Simulation summary

KInSe2 (I-42d), +1% biaxial strain in the (001) plane / r2SCAN+D4 / calculated min. direct gap 1.760 eV; vs observed: KInSe2 (C2/c): band gap 2.71 eV (film, UV/visible spectroscopy)
Li2NbSbO6 (R3) / PW91 / calculated min. direct gap 3.098 eV
Al3GaO6 (R3), -1% biaxial strain in the (0001) plane / HSE06@PBE / calculated min. direct gap 6.893 eV; vs observed: Al3GaO6 (alloy, R-3c): band gap 7.88 eV (film, XPS energy-loss onset)
In2GaAlP4 (P3m1) / r²SCAN / calculated min. direct gap 1.037 eV